Bi2WO6 (bismuth tungstate) (Aea2) by MACE-MPA-0 (machine-learned potential) => volume 15 Å³ per atom; vs lab value: Bi2WO6 (Pca21): volume 13.55 Å³/atom (diffraction)
HfGeTe4 (Cmc2_1), pressure: 1.5 GPa by r²SCAN+rVV10 => calculated smallest direct gap 0.425 eV
B2Al2NP3 (P3m1) by LDA => density of states within about 0.2 eV of the Fermi level 0.087 states/eV per atom
LaAuO2 (Pnnm), (010) biaxial strain, ε∥ = +1.5%, ε⊥ = 0 by mBJ (remark: doubtful) => hole mass (harmonic mean over directions) 1.321 m_e